Simulation summary

At the MACE-MPA-0 (machine-learned potential) level, monoclinic Ge3Sn2SiN8 in Pm, No. 6 shows a volume of 13.7 Å³ per atom. At the SevenNet-l3i5 (machine-learned potential) level, Ag2Sb2Te3Se in I4/mmm shows a volume of 27.6 Å³ per atom. According to DFT (PBE), tetragonal Sn2AuCu2Ag in I4mm, No. 107 has a volume of 18.9 Å³ per atom. According to PBEsol+D3(BJ), 2H β-GaSe has a volume of 23.8 Å³ per atom. In experiments on it, the volume is 24.24 Å³/atom (diffraction). At the MACE-MPA-0+D3(BJ) (machine-learned potential) level, orthorhombic ZrHfSnBaO6 in Fmm2, No. 42 shows a volume of 14.8 Å³ per atom. According to PET-OMAD-S (machine-learned potential), Nb2CTe in Imm2 has a volume of 16.3 Å³ per atom. At the PET-OMat-S (machine-learned potential) level, trigonal Al2CaGe2 in P-3m1, No. 164 shows a volume of 21.9 Å³ per atom. In the lab, it shows a volume of 21.68 Å³/atom (293 K, diffraction). At the DFT (PBEsol) level, SrSnS3 in Pnma shows a volume of 22.2 Å³ per atom.